{"compound": "Ca3Mg2Ga", "space_group": "Cmmm", "method": "PET-OMat-S (machine-learned potential)", "volume per atom [Å³ per atom]": 28.7}
{"compound": "HfZrO", "space_group": "P2/m", "method": "DFT (PBEsol)", "volume per atom [Å³ per atom]": 15.3}
{"compound": "AgPd7", "space_group": "C2/m", "method": "PET-MAD-S 1.6 (machine-learned potential)", "volume per atom [Å³ per atom]": 15.2}
{"compound": "Pd2OCl2", "space_group": "I4_1/amd", "method": "DFT (PBEsol)", "volume per atom [Å³ per atom]": 19.6}
{"compound": "Nb8Co", "space_group": "I4/mmm", "method": "r2SCAN meta-GGA", "volume per atom [Å³ per atom]": 17.1}
{"compound": "MgAl2SeS3", "space_group": "Cm", "method": "DFT (PBEsol)", "volume per atom [Å³ per atom]": 22.3}
{"compound": "Cu2GeSe3", "space_group": "Cc", "method": "SevenNet-0+D3(BJ) (machine-learned potential)", "volume per atom [Å³ per atom]": 21.3, "measured": "volume 21.48 Å³/atom (293 K, diffraction)"}
{"compound": "Hf2Bi3Sb3", "space_group": "Cm", "method": "PET-OMat-S (machine-learned potential)", "volume per atom [Å³ per atom]": 26.9}
{"compound": "HfTeHBr", "space_group": "R3m", "method": "PET-OMat-S+D3(BJ) (machine-learned potential)", "volume per atom [Å³ per atom]": 20.0}
{"compound": "Ag2Al", "space_group": "C2/c", "method": "PET-OMat-S (machine-learned potential)", "volume per atom [Å³ per atom]": 16.9}
{"compound": "IrSiTe", "space_group": "P21/c", "method": "PET-OMat-S+D3(BJ) (machine-learned potential)", "volume per atom [Å³ per atom]": 19.1}
{"compound": "MgZrPt2", "space_group": "Cmcm", "method": "SevenNet-l3i5 (machine-learned potential)", "volume per atom [Å³ per atom]": 18.4}
{"compound": "monoclinic GaTe", "space_group": "C2/m", "method": "rev-vdW-DF2", "volume per atom [Å³ per atom]": 30.5, "measured": "volume 29.94 Å³/atom (diffraction)"}
{"compound": "Hf3Ni2SiGe3", "space_group": "Cm", "method": "r2SCAN meta-GGA", "volume per atom [Å³ per atom]": 15.7}
{"compound": "PbSnSSe", "space_group": "R-3m", "method": "DFT (PBEsol)", "volume per atom [Å³ per atom]": 26.0}
{"compound": "Sr4Sb2O", "space_group": "I4mm", "method": "r2SCAN meta-GGA", "volume per atom [Å³ per atom]": 30.8}
{"compound": "Ca2Y3LuO8", "space_group": "Cm", "method": "r2SCAN meta-GGA", "volume per atom [Å³ per atom]": 14.0}
{"compound": "Sn2Se3", "space_group": "R-3c", "method": "r2SCAN meta-GGA", "volume per atom [Å³ per atom]": 27.8}
{"compound": "Pt2CoAl3", "space_group": "P4/mmm", "method": "r2SCAN meta-GGA", "volume per atom [Å³ per atom]": 13.3}
{"compound": "PtAu8Ag6", "space_group": "R-3", "method": "EAM (force field)", "volume per atom [Å³ per atom]": 17.1}
{"compound": "Ni2Al", "space_group": "Pnma", "method": "mBEEF", "volume per atom [Å³ per atom]": 11.1}
{"compound": "Li2Al2SeS3", "space_group": "C2", "method": "HSE06 hybrid DFT", "volume per atom [Å³ per atom]": 20.5}
{"compound": "YScIr", "space_group": "P-62m", "method": "MACE-MPA-0 (machine-learned potential)", "volume per atom [Å³ per atom]": 22.0}
{"compound": "PtCo3Si2", "space_group": "Pmc2_1", "method": "DFT (PBEsol)", "volume per atom [Å³ per atom]": 11.4}